Simulation summary

| compound | space group | functional | remark | mean atomic volume [Å³ per atom] | lab value |
|---|---|---|---|---|---|
| Y6SbAs3Se2 | C2 | HSE06 hybrid DFT | - | 25.1 | - |
| Ga$_{2}$AlAs$_{3}$ | Cmc2$_{1}$ | BEEF-vdW | - | 24.0 | - |
| Heusler Co2MnGa | Fm-3m | N12 | - | 11.2 | - |
| HfTi$_{2}$InC | P4/mmm | optB88-vdW | - | 16.4 | - |
| Cs3RbAu2P2 | Pm | r2SCAN meta-GGA | - | 34.3 | - |
| Hf$_{2}$Mo$_{2}$C$_{3}$N | Pmmm | PET-OMat-S (machine-learned potential) | - | 11.4 | - |
| Ag$_{2}$TeF$_{6}$ | R-3 | DFT-LDA | doubtful: it relaxed to a cell whose proportions differ from the given one's by over 8% | 13.6 | - |
| Ba$_{2}$GaO$_{4}$ | I4/mmm | SevenNet-0 (machine-learned potential) | - | 15.9 | - |
| LiVTe$_{2}$ | P6$_{3}$/mmc | PET-OMat-S (machine-learned potential) | - | 21.7 | - |
| tin monosulfide (SnS) | I4$_{1}$md | CHGNet 0.3.0 (machine-learned potential) | - | 24.8 | SnS (Pnma): volume = 24.31 Å³/atom (diffraction) |
| Mg$_{4}$STe$_{3}$ | P3m1 | DFT (PBEsol) | - | 30.4 | - |
| BeCu2SnTe4 | I-42m | r2SCAN meta-GGA | - | 27.0 | - |